Zr2PdCu3Al2 (P3m1) was studied in HSEsol, where its volume equals 15 Å³ per atom. Within r2SCAN, AlRh (C2/m) is found to have a volume of 15 Å³ per atom. α-CO (-3.6% strain along [001], no Poisson relaxation) was studied in DD-RSH-CAM, where its median energy of the optical transitions equals 18.34 eV. 2H β-GaSe (+0.5% [0001] uniaxial strain) was studied in HSE06+D3, where its volume equals 25 Å³ per atom. In the lab, unstrained GaSe (P63/mmc) shows a volume of 24.24 Å³/atom (diffraction). Within PBEsol, rhombohedral ordered In0.75Al0.25P (R-3m) is found to have a volume of 19 Å³ per atom. trigonal Cl6 Li2 Te1 (P-31m) (P-31m ordering, 33% unlike pairs) was studied in r2SCAN+D3(BJ), where its density equals 3.096 g/cm³, its mean distance to the nearest neighbour equals 2.575 Å, its lattice constant a equals 6.737 Å and its lattice constant c equals 9.666 Å. Within SevenNet-0+D3(BJ) (machine-learned potential), orthorhombic C1 O2 (Pnma) is found to have a volume of 14 Å³ per atom. When C1 O2 (Pa-3) is measured, the volume is 14.82 Å³/atom (150 K, diffraction). orthorhombic Ge4 Ni1 Ti1 (F222) was studied in HSEsol+SOC, where its calculated band gap equals 0.0 eV. PtReS4 (C2/m) was studied in r2SCAN (remark: doubtful: it includes the strain energy of another functional's geometry), where its energy of formation equals -0.3 eV per atom. tetragonal Sn1 Ti6 Zn1 (P4/mmm) (+0.75% (001) biaxial strain) was studied in SOGGA, where its density of states within about 0.2 eV of the Fermi level equals 1.105 states/eV per atom. Within CHGNet 0.3.0 (machine-learned potential), cubic Na3SbSe4 (at p = 6 GPa) is found to have a volume of 20 Å³ per atom. As measured, Na3SbSe4 (I-43m) at ambient pressure has a volume of 26.38 Å³/atom (diffraction). Within HSE06+BSE, monoclinic C3 F1 N1 (P21/m) (at p = 3 GPa) is found to have a binding energy of the lowest direct exciton of 3.166 eV and an energy of the lowest bright exciton of 4.532 eV.